First-principles data

Task: estimate the MS2 result for NbVMn2 in Cmmm.
Answer: density of electronic states g(E) within roughly 0.4 eV on either side of the Fermi level 0.387 states/eV per atom

Q: What does ωB97X give for orthorhombic LaLuO3 (+2% (001) biaxial strain)?
A: The calculated band gap is 11.34 eV.
As measured, LaLuO3 (Pnma) has an optical gap of 5.6 eV (at an unstated temperature, on a single crystal).